Simulation summary

[r2SCAN meta-GGA] Ta₂CH (P3m1, #156): cell volume per atom = 11 Å³ per atom
[r2SCAN meta-GGA] Mg2Cu3Be (P4332): cell volume per atom = 13 Å³ per atom
[r2SCAN+rVV10] ZnN₄H₈Cl₂ (C2/m, #12): cell volume per atom = 9 Å³ per atom [experiment: volume = 9.44 Å³/atom (diffraction)]
[r2SCAN meta-GGA] K6Li5TlBa5Zn6GeF36 (Cm): cell volume per atom = 14 Å³ per atom
[r2SCAN meta-GGA] TaCr₂C₂As (P6₃/mmc, #194): cell volume per atom = 12 Å³ per atom
[r2SCAN+rVV10] GdBi₁₇Sb₆TeSe₃₅ (Pm, #6): cell volume per atom = 29 Å³ per atom
[r2SCAN meta-GGA] manganese mononitride (P4, #75): cell volume per atom = 9 Å³ per atom
[r2SCAN meta-GGA] SrPd₃S₄ (Pm3̄n, #223): cell volume per atom = 19 Å³ per atom
[r2SCAN+U] delafossite CuCoO₂ (R3̄m, #166): cell volume per atom = 10 Å³ per atom [experiment: volume = 10.05 Å³/atom (diffraction)]
[r2SCAN meta-GGA] SrAu5 (P6/mmm): cell volume per atom = 21 Å³ per atom [experiment: volume = 21.10 Å³/atom (diffraction)]
[r2SCAN meta-GGA] LuAP (R3c, #161): cell volume per atom = 10 Å³ per atom
[r2SCAN meta-GGA] Sc3Zr2Pt3 (P63/mcm): cell volume per atom = 20 Å³ per atom
[r2SCAN meta-GGA] Li₂Cu₂Mg₂PH₄Br₉ (P1, #1): cell volume per atom = 24 Å³ per atom
[r2SCAN meta-GGA] CaCoC2 (Amm2): cell volume per atom = 13 Å³ per atom
[r2SCAN meta-GGA] Mo₃AlB₈ (P6/mmm, #191): cell volume per atom = 9 Å³ per atom
[optB86b-vdW] InS₂ (C2/m, #12): cell volume per atom = 22 Å³ per atom